Simulation summary

Task: estimate the HSE06 result for Bi9Zn2Br9 [P321, No. 150].
Answer: theoretical band gap 0.88 eV

In experiments on ScAs (Fm-3m), the band gap is 0 eV (metallic, no gap).
Task: estimate the r2SCAN+rVV10 result for rock-salt ScAs [Fm-3m].
Answer: theoretical band gap 0.00 eV